DFT-HSE06 predicts that tetragonal titanium dioxide in P4_2/mnm (keeping the HfO2 lattice) has a computed VBM–CBM gap of 2.9 eV. When unstrained TiO2 (tetragonal) is measured, the band gap is 3.1 eV.
DFT-r2SCAN predicts that orthorhombic dicalcium germanide ((001)-plane biaxial strain: -0.5%) has a lattice constant a of 7.619 Å, a unit-cell edge length b of 4.816 Å, a unit-cell edge length c of 9.054 Å, a ρ_calc of 3.055 g cm⁻³, an avg. NN distance r_NN of 3.032 Å and a minimum distance from Ge to its nearest neighbors of 2.992 Å. Experimentally, Ca2Ge (Pnma) has a = 7.734, b = 4.834, c = 9.069 Å (diffraction, on the paper's own axes).
LAK predicts that tetragonal Hf1 O6 Pb2 Sn1 in P4/mmm (remark: doubtful: it includes the strain energy of another functional's geometry) has a ΔE_f of -2.3 eV per atom.
r²SCAN+D3(BJ) predicts that monoclinic S1 Se6 Te1 W4 in Cm has a volume of 21 Å³/atom.
DFT-HSE06 gives hexagonal germania a computed min. direct gap of 5.403 eV. Measurements on it find a band gap of 6.6 eV (hexagonal, quartz type).
HSE03 gives tetragonal K1 La1 O6 Ti2 in P4/mmm a computed VBM–CBM gap of 3.0 eV.
PET-OMAD-S (machine-learned potential) predicts that hexagonal N2 Ti1 Zr1 in P-6m2 (ε_biax = +1.5% in the (0001) plane, all other strains zero) (remark: without LO-TO splitting) has a highest-frequency Γ mode without LO–TO splitting of 657 1/cm.
DFT-PBEsol predicts that TiNi3 in Pm-3m (on the lattice of FeNi3) (remark: without LO-TO splitting) has a highest-frequency Γ mode without LO–TO splitting of 320 1/cm.
DFT-PBEsol predicts that InGa3O6 in R3 (+2% biaxial strain in the (0001) plane) has a lattice constant a of 5.237 Å, a unit-cell edge length c of 13.48 Å, a ρ_calc of 6.533 g cm⁻³, an avg. NN distance r_NN of 1.975 Å, a minimum distance from Ga to its nearest neighbors of 1.948 Å and a maximum first-shell bond length around gallium of 2.122 Å.
DFT-PBEsol predicts that tetragonal Hf1 O8 Sn3 in P-42m has a volume of 11 Å³/atom.
DFT-PBEsol gives orthorhombic Cu2 Ge1 Si1 Sr2 in Pmm2 (ε_biax = +2% in the (001) plane, all other strains zero) a near-Fermi-level density of states (DOS, window half-width ≈ 0.2 eV) of 0.568 states/eV per atom, an energy difference ΔE with respect to the unstrained lattice of 6.464 meV atom⁻¹ and an avg. in-plane stress (+ = tension) of 2.353 GPa.
DFT-PBE predicts that an atomically thin sheet of Mo2 S1 Se3 has an avg. NN distance r_NN of 2.477 Å, a thickness between the outermost atoms of 3.395 Å, a lattice constant a of 3.285 Å, a unit-cell edge length b of 5.686 Å and an average distance from the Mo site to its 6 nearest neighbors of 2.510 Å.
DFT-r2SCAN predicts that monoclinic Ge3 Sn1 Te4 in Cm ((001)-plane biaxial strain: -0.5%) has a lattice constant a of 7.797 Å, a unit-cell edge length b of 4.237 Å, a unit-cell edge length c of 14.44 Å, a ρ_calc of 6.046 g cm⁻³, an avg. NN distance r_NN of 2.843 Å and a minimum distance from Ge to its nearest neighbors of 2.811 Å.
DFT-PBE predicts that Heusler TiRu2Al in Fm-3m has a ΔE_f of -0.7 eV per atom.
PET-OMAD-S (machine-learned potential) predicts that trigonal Se3 Sn2 Zn1 in P-3m1 has an elastic constant C44 of 27.21 GPa, a Poisson's ratio ν_H in the Hill approximation of 0.344, a speed of sound (longitudinal, polycrystalline) of 3.631 km/s, an aggregate shear-wave velocity V_S of 1.772 km/s and a Debye characteristic temperature from elastic data of 207.3 K.
DFT-PBEsol predicts that tetragonal Ge3 Pb1 in P-4m2 has a ΔE_f of 0.2 eV per atom.